Simulation summary

NiCo₂Fe₃Ge₃ (Amm2, orthorhombic) by r2SCAN+rVV10 → density of states within about 0.4 eV of the Fermi level 0.659 states/eV per atom, spin polarisation near the Fermi level -54.00 %, largest spin moment on one atom 2.746 μB
α-quartz SiO₂ by GGA-PBEsol → volume 13 Å³ per atom [measured: volume = 12.55 Å³/atom (diffraction)]